Compound & Symmetry & System & Functional & Remark & Result & experimental value \\
\hline
HfTiZr₂Ni₂Si₆ & Cm, No. 8 & - & SevenNet-l3i5 (machine-learned potential) & - & atomic volume 15.7 Å³/atom & - \\
Hf4VCN4 & I4mm & - & PBEsol & - & formation energy per atom -1.61 eV atom⁻¹ & - \\
C₂H₁₂F₆N₆Ti & C2/m, No. 12 & biaxially strained by +2.4% in the (001) plane, cell otherwise fixed & LDA & - & computed lowest direct band-gap energy E_dir 3.069 eV & - \\
omega-Mo & - & - & LDA & - & N(E) within ~0.2 eV of EF 1.273 states/eV per atom; ⟨vF⟩ 4.375 10⁵ m/s & - \\
TlMnF₃ & Pm3̄m, No. 221 & under uniaxial strain of +2% in the [001] direction & TASK & - & net magnetization 0.00 μB/atom & - \\
Sr₅CaO₆ & C2/m, No. 12 & (010)-plane biaxial strain: -1% & r2SCAN & - & computed band gap 3.74 eV & - \\
PbCdSe2 & P63mc & - & GLLB-SC & - & directionally averaged hole effective mass (harmonic mean) 1.307 m0 & - \\
Sc₆As₄TeS & C2/m, No. 12 & under uniaxial strain of -1% in the [001] direction & r2SCAN & - & N(E) within ~0.4 eV of EF 0.344 states/eV per atom; elastic strain energy 0.921 meV per atom; applied uniaxial stress (σ > 0 for tension) -1.402 GPa & - \\
titanite-type CaGe2O5 & C2/c & - & HSE06 & - & computed band gap 4.58 eV & - \\
FeCo₃Ni₃ & P6₃/m, No. 176 & - & MACE-MPA-0 (machine-learned potential) & - & min. optical phonon freq. at Γ (imag. as negative) 144.3 cm^-1 & - \\
C40 VSi₂ & P6₂22, No. 180 & (112̄0)-plane biaxial strain: -0.5% & CHGNet 0.3.0 (machine-learned potential) & - & atomic volume 12.7 Å³/atom & unstrained VSi2 (P6422): volume = 12.82 Å³/atom (diffraction) \\
Fe₅Sn₂Si & Cmmm, No. 65 & under uniaxial strain of +1.5% in the [010] direction & PBEsol & not the ground state & computed band gap 0.00 eV & - \\
2H delafossite CuCrO₂ & - & (0001)-plane biaxial strain: -1.5% & PBEsol+SOC & - & highest spin magnetic moment among all atomic sites 2.798 Bohr magnetons; maximum absolute m_orb over all atomic sites 0.028 Bohr magnetons & CuCrO2 (R-3m): ordered moment = 2.8 μB (for Cr, give or take 0.2, the largest moment of an elliptical helix, at 5 K, by neutron diffraction, on a single crystal) \\
MnRh₂Ga & Fm3̄m, No. 225 & moments aligned ↑↑↓↓ & LDA & - & highest spin magnetic moment among all atomic sites 3.382 Bohr magnetons; relative total energy (ferromagnetic start = 0) 45.22 meV per Mn atom & - \\
Ag₂TlO₄ & I4₁/a, No. 88 & - & MACE-MPA-0 (machine-learned potential) & - & atomic volume 13.4 Å³/atom & - \\
Sc₆CrIr₅ & Immm, No. 71 & under 6 GPa pressure & LDA & - & N(E) within ~0.4 eV of EF 0.545 states/eV per atom; DOS spin polarization near EF -43.86 %; highest spin magnetic moment among all atomic sites 2.618 Bohr magnetons & - \\
Ag₃Hg₂F₇ & I4/mmm, No. 139 & under 16 GPa pressure & PBEsol & - & atomic volume 12.9 Å³/atom & - \\
Cd₃MgS₂Te₂ & Pmm2, No. 25 & (100)-plane biaxial strain: +0.8% & HSE06 & - & computed band gap 1.71 eV & - \\
CrAg3Se4 & P-43m & - & MACE-MPA-0 (machine-learned potential) & without LO-TO splitting & maximum zone-center phonon frequency (no LO-TO splitting) 275 cm^-1 & - \\
ZnRhCl₆ & R3̄, No. 148 & - & PBEsol & - & N(E) within ~0.2 eV of EF 0.687 states/eV per atom & - \\
FeSi-type ZrSb & - & - & PBEsol & - & unit-cell parameter a 5.611 Å; D_calc 8.009 g/cc; mean nearest-neighbour (NN) spacing 2.919 Å & - \\
LaIrH₆ & R3̄m, No. 166 & lattice parameters set to LaCrH₆ values & PET-OMat-S (machine-learned potential) & - & compression modulus 58 GPa & - \\
MoAu₅ & P2/m, No. 10 & (001)-plane biaxial strain: -0.8% & r2SCAN & - & computed band gap 0.00 eV & - \\
Ca₂BiNbO₆ & C2/m, No. 12 & - & PBEsol & - & average electron effective mass 0.47 m0 & - \\
zircon-type ScVO₄ & - & under uniaxial strain of -3.6% in the [001] direction & TPSS & - & strong-absorption onset (α = 10 μm⁻¹) 3.852 eV; reflectance R at λ = 589 nm 17.72 %; refractive index n (λ = 589 nm) 2.454; Im(ñ) at 589 nm 0.000; refractive index n (λ = 193 nm) 2.533; Im(ñ) at 193 nm 1.606 & - \\
ZnTe & P3̄m1, No. 164 & - & rev-vdW-DF2 & - & average electron effective mass 0.13 m0 & ZnTe (cubic (Td), F-43m): electron mass = 0.12 m_e (single crystal) \\
SrMnBi₂ & I4̄m2, No. 119 & under 1.5 GPa pressure & WC & - & highest spin magnetic moment among all atomic sites 4.007 Bohr magnetons & SrMnBi2 (I4/mmm) at ambient pressure: ordered moment = 3.75 μB (single crystal, for Mn, 10 K, single-crystal neutron diffraction) \\
CdZn₃Se₂Te₂ & R3m, No. 160 & - & TASK & - & computed band gap 1.84 eV & - \\
V₃Fe₂ & P4/mmm, No. 123 & - & PBEsol & - & D_calc 7.542 g/cc; mean nearest-neighbour (NN) spacing 2.467 Å; unit-cell parameter a 2.864 Å; unit-cell parameter c 14.20 Å; avg. NN distance at the Fe site (8 neighbors) 2.467 Å & - \\
BeHg2SSe2 & Imm2 & - & PET-OMAD-S (machine-learned potential) & - & compression modulus 61 GPa & - \\
NaGaCr2O8 & C2/m & +2.4% biaxial strain in the (100) plane & HSE06 & - & atomic volume 14.0 Å³/atom & - \\
RuIr & P-3m1 & -1% biaxial strain in the (0001) plane & vdW-DF & - & atomic volume 14.5 Å³/atom & - \\